Simulation summary

Al₂GaN₄Y [P3m1, no. 156] | HSE03 | calculated band gap: 2.82 eV
ordered In₀.₁₂₅Al₀.₈₇₅N [P3m1, no. 156] | RPBE | calculated band gap: 1.42 eV
CsLiO [P6₃/mmc, no. 194] | GW (G0W0 from PBE) | calculated band gap: 3.23 eV
Li₂O₄TiZn [P6̄m2, no. 187] | DFT-r2SCAN | calculated band gap: 0.63 eV
CrInO₃ [Pna2₁, no. 33] | r2SCAN+rVV10 | calculated band gap: 1.40 eV
InGaS3 [C2/m] | revTPSS | calculated band gap: 0.55 eV; vs measured: InGaS3 (P61): band gap 2.73 eV (imaging spectroscopic ellipsometry)
TiO2 [Fd-3m] | HSEsol | calculated band gap: 4.85 eV; vs measured: TiO2 (phase not stated): band gap 3.04 eV
N₃Sc₂Y [P3̄m1, no. 164] | DFT-r2SCAN | calculated band gap: 0.37 eV
BiSbSeTe₂, two-dimensional structure | HSE06@PBE | calculated band gap: 1.14 eV
BMgZn₃ [P6/mmm, no. 191], pressure: 6 GPa | WC | calculated band gap: 0.00 eV
Cl₅Tl₃Zn [I4/mcm, no. 140] | DFT (LDA) | calculated band gap: 3.06 eV
Ca₂CdH₆ [I4/mmm, no. 139], using the Ca₂HgH₆ cell parameters | DFT-PBEsol | calculated band gap: 0.00 eV
BiO₄V [P4/nbm, no. 125], uniaxial strain ε = +2.4% along [100] | DFT-PBEsol | calculated band gap: 1.36 eV
2H-WSe2 [P63/mmc], +1.2% biaxial strain in the (0001) plane | GW (G0W0 from PBE) (remark: doubtful) | calculated band gap: 1.58 eV; vs measured: unstrained WSe2 (P63/mmc): band gap 1.2 eV (indirect)
HfO₆Si₂ [C2, no. 5] | DFT-PBE | calculated band gap: 5.04 eV
ordered Mg₀.₅Cd₀.₅Te [I4̄2d, no. 122] | PBE+D3(BJ) | calculated band gap: 1.65 eV
S₂Se₂SnTi [C2/m, no. 12] | DFT (LDA) | calculated band gap: 0.00 eV
LaNb₂O₈Sc [C2, no. 5], using the LaYNb₂O₈ cell parameters | DFT-PBE | calculated band gap: 3.28 eV
CuFe₂Ni [R3̄m, no. 166] | PW91 | calculated band gap: 0.00 eV
LuO₄Ta [P4̄m2, no. 115] | GW (G0W0 from PBE) (remark: doubtful) | calculated band gap: 2.14 eV
ordered Sc₀.₇₅In₀.₂₅N [C2/m, no. 12], biaxially strained by -1% in the (001) plane | LDA (VWN) | calculated band gap: 0.89 eV
TiSiO4 [F-43m] | GW (G0W0 from PBE) | calculated band gap: 7.10 eV
Hg₂SeTe₃Zn₂ [Cm, no. 8] | DFT-PBE | calculated band gap: 0.00 eV
γ-Ge3N4 [Fd-3m] | HSE06@PBE | calculated band gap: 3.35 eV
In2PAs [R3m], +1% uniaxial strain along [11-20] | LAK | calculated band gap: 0.58 eV
Gd₂PSe [R3̄m, no. 166], biaxially strained by +1.5% in the (0001) plane | DFT-PBE | calculated band gap: 0.00 eV
W2Se3S [Cm], -3% biaxial strain in the (100) plane | HSE06@PBE | calculated band gap: 1.43 eV
ordered WSe₀.₇₅Te₁.₂₅ [P3m1, no. 156], biaxially strained by +1.6% in the (0001) plane, cell otherwise fixed | HSE06@PBE | calculated band gap: 1.01 eV
KLiMoN2 [P-4m2] | DFT-PBE | calculated band gap: 0.00 eV
O₆SnSr₂Zr [P4/m, no. 83] | GLLB-SC | calculated band gap: 6.05 eV
O₂Si [Ima2, no. 46], biaxially strained by +2.25% in the (100) plane | HSE06@PBE | calculated band gap: 7.40 eV; vs measured: unstrained O2Si (quartz, P3121): band gap 9.0 eV (approximate)
AlMg₂Tl [F4̄3m, no. 216] | PBEsol+D3(BJ)-ATM | calculated band gap: 0.00 eV